First-principles data

Calculations on triclinic Sn2TlRbSe6 (space group P1) with r²SCAN+rVV10 yield a density of 5.27 g/cm³, an energy above competing phases of 21 meV/atom and a cohesive energy of 3.22 eV/atom. Calculations on BiScS2I2 (space group P21/m) with r²SCAN+D4 yield a density of 4.78 g/cm³ and an energy above competing phases of 66 meV/atom. Calculations on perovskite-type NbRbO3 (space group Amm2) with r²SCAN+rVV10 yield a net magnetic moment of 0.00 μB per atom. Calculations on orthorhombic TiSi2O6 (space group Fdd2) with DFT (r2SCAN) yield a density of 2.17 g/cm³, an energy above competing phases of 67 meV/atom and a cohesive energy of 6.51 eV/atom. Calculations on hexagonal SnAgSr (space group P63/mmc) with DFT (r2SCAN) yield a net magnetic moment of 0.17 μB per atom. Calculations on SnP2Se6 (space group R3) (start: r²SCAN) with GW (G0W0 from r²SCAN) yield a theoretical band gap of 1.51 eV. Calculations on triclinic NbFeLi3O5 (space group P-1) with r²SCAN+U yield a volume of 9.5 Å³ per atom. With optB86b-vdW, we obtain for monoclinic GeAs4Te7 (space group C2/m) a density of 5.99 g/cm³ and an energy above competing phases of 56 meV/atom. With r²SCAN+rVV10, we obtain for monoclinic ordered PtGe0.5Si0.5Te (space group P21) a net magnetic moment of 0.00 μB per atom. Calculations on monoclinic Ga2P3H3 (space group Cc) with DFT (r2SCAN) yield a volume of 16.6 Å³ per atom. Calculations on trigonal Al3LiO2N2 (space group P-3m1) with DFT (r2SCAN) yield a density of 3.20 g/cm³, an energy above competing phases of 149 meV/atom and a cohesive energy of 5.60 eV/atom. With DFT (r2SCAN), we obtain for Na2MgPb (space group P63/mmc) a volume of 28.5 Å³ per atom. When Na2MgPb (P63/mmc) is measured, the volume is 28.75 Å³/atom (293 K, diffraction). With the RPA on the volume (on PBEsol's orbitals), we obtain for tetragonal ZnLi6O4 (space group P42/nmc) a volume by the RPA of 8.94 Å³ per atom. With DFT (r2SCAN), we obtain for monoclinic BaCs2P2O7 (space group C2) a volume of 18.8 Å³ per atom. Measurements on BaCs2P2O7 (P21/c) find a volume of 18.54 Å³/atom (296 K, diffraction). With PET-MAD, we obtain for cubic LaB6 (space group Pm-3m) (temperature: 3200) a mean linear thermal expansion from 300 K to 3200 K in dynamics under a universal potential of 9.3 10⁻⁶/K and a largest less least expansion among the cell's axes, from 300 K to 3200 K, in dynamics under a universal potential of 0.0 10⁻⁶/K. With DFT (r2SCAN), we obtain for rhombohedral RuFeNa2O6 (space group R3) a formation energy of -1.45 eV per atom. Calculations on MnCrSbO6 (space group P-421m) with DFT (r2SCAN) (remark: the magnetic order is undecided) yield a largest atomic moment of 2.43 μB, a magnetisation of 0.00 T, a size of the spin polarisation at Fermi level of 0.0 % and a lead of parallel spins over the best other order of -3 meV per magnetic atom. With r²SCAN+rVV10, we obtain for triclinic Co3Li3Te2O12 (space group P-1) a density of 5.58 g/cm³, an energy above competing phases of 29 meV/atom and a cohesive energy of 4.46 eV/atom. Calculations on Na2FeBr4 (space group Cmmm) with r²SCAN+U yield a largest atomic moment of 3.68 μB, a magnetisation of 0.00 T and a lead of parallel spins over the best other order of -1 meV per magnetic atom. Calculations on orthorhombic GaCoLu (space group Pnma) with DFT (r2SCAN) yield a formation energy of -0.41 eV per atom. Calculations on tetragonal FeBF5 (space group P4/n) with r²SCAN+U yield a volume of 11.5 Å³ per atom. With DFT (r2SCAN), we obtain for SiHTe (space group P64) a formation energy of -0.03 eV per atom. With DFT (r2SCAN), we obtain for GdY2H4 (space group R-3m) a density of 5.36 g/cm³, an energy above competing phases of 19 meV/atom, a cohesive energy of 3.75 eV/atom and a states at Fermi level of 0.30 per eV per atom. Calculations on Rb2KCoF6 (space group Fm-3m) with DD-r²SCANH with spin-orbit coupling yield an excess of the least direct gap over the band gap by DD-r2SCANH of 0.00 eV. With DFT (r2SCAN), we obtain for monoclinic Fe5CuS8 (space group C2) a formation energy of -0.49 eV per atom. Calculations on rhombohedral Ca2AsCl (space group R-3m) with DFT (r2SCAN) yield a shear modulus of 21 GPa and a Young's modulus of 53 GPa. Calculations on orthorhombic AuAgSe (space group Cmcm) with r²SCAN+rVV10 (remark: the crystal is unstable) yield an energy given off on taking up O2 of 2.40 eV per molecule. Calculations on ScIrSn (space group P-62m) with DFT (r2SCAN) yield a formation energy of -0.86 eV per atom. Calculations on orthorhombic ZrSrSe3 (space group Pnma) with DFT (PBE) yield a net magnetic moment of 0.00 μB per atom. Calculations on monoclinic PdSeS (space group C2/m) with r²SCAN+rVV10 yield a net magnetic moment of 0.00 μB per atom. Calculations on trigonal Cd2SrI6 (space group P-3m1) with DFT (r2SCAN) yield a formation energy of -1.11 eV per atom. With PBE linear response, Monte Carlo, we obtain for tetragonal PtFe3 (space group P4/mbm) (transition: Curie) a Curie temperature by linear response of 618 K. In the lab, PtFe3 (phase not stated) shows a Curie temperature of 453 K.